Computed values

A chlorine-on-oxygen substitution (site 1 of 4) in ordered Mg₀.₂₅Zn₀.₇₅O in No. 156 (1 out of 16) was studied in revPBE, where its theoretical widest gap near the Fermi level equals 1.139 eV and its theoretical gap between filled and empty levels equals 0.000 eV. When Mg0.25Zn0.75O (alloy, P63mc) is measured, the band gap is 3.83 eV (film, optical absorption).
Within PET-OMat-S (machine-learned potential), a neutral missing silicon atom (site 11 of 11) in GeSi₁₁ in No. 8 (in the germanium-rich limit, using a cell of 36 atoms) is found to have a formation energy of 3.56 eV.
Within PET-MAD-S 1.6 (machine-learned potential), Zr₂CN in No. 123 is found to have a formation energy of -1.57 eV/atom.
Within PBEsol, the (001) face of monoclinic hafnium oxide in No. 14 (slab thickness = 10.3 Å) is found to have an ionization energy of 7.12 eV.
The (010) surface of Si2As2O in Cmc21 (6.3 Å film) was studied in PBEsol, where its ionization energy equals 5.12 eV.
Within PBE, the (110) face of NiCoFe₂ in No. 123 (slab thickness = 6.8 Å) is found to have a work function of 4.34 eV.
A tin-on-aluminum substitution in Al₂YLaO₆ in No. 155 (1 out of 8) was studied in PBEsol, where its lattice constant a equals 5.396 Å, its lattice constant c equals 13.04 Å, its mean distance from the doped site to its 6 nearest neighbours equals 2.132 Å and its change in volume per atom equals 4.164 %.
Within LDA, the (11-20) face of AlSrGe in No. 187 (slab thickness = 10.8 Å) is found to have a work function of 3.90 eV.
Within MACE-MPA-0 (machine-learned potential), Cu2CdSnO4 in C2/m is found to have a lowest optical phonon at the zone centre (negative if imaginary) of 65.78 cm⁻¹.
yttrium tantalate in No. 119 was studied in PBEsol (remark: doubtful: it includes the strain energy of another functional's geometry), where its formation energy equals -3.24 eV/atom. In experiments on YTaO4 (M' monoclinic, P2/c), the formation enthalpy is -3.571 eV/atom (powder, 298 K, oxide melt solution calorimetry with literature oxide enthalpies).
A tantalum-on-scandium substitution in B2 AgSc in No. 221 (1 out of 16) was studied in PBE, where its substitution energy equals 2.28 eV.
Within HSE06, a neutral missing platinum atom (next to 2 S and 4 Se) in a sheet of Pt₃SSe₅ (27 atoms/cell) is found to have a theoretical widest gap near the Fermi level of 0.519 eV and a theoretical gap between filled and empty levels of 0.519 eV.
A nitrogen-on-oxygen substitution (site 5 of 5) in SnHfPb₂O₆ in No. 38 (N doping level: 16.7%) was studied in PBE, where its net spin moment of the cell equals 1 μB and its largest spin moment on one atom equals 0.497 μB.
Within PBE+D3(BJ), ZnAg3 in Imm2 is found to have a density of states within about 0.4 eV of the Fermi level of 0.254 states/eV per atom.
Within r²SCAN, scandium oxide in No. 12 is found to have a lattice constant a of 11.82 Å, a lattice constant b of 3.152 Å, a lattice constant c of 6.757 Å, a density of 3.808 g/cm³, a mean distance to the nearest neighbour of 2.032 Å and a β of the conventional cell of 107.2 °. When Sc2O3 (body-centred cubic, Ia-3) is measured, the density is 3.864 g/cm³.
Within HSE06, the (111) face of carbon in No. 227 (12.3 Å thick hydrogen-passivated film) is found to have an electron affinity of 0.84 eV.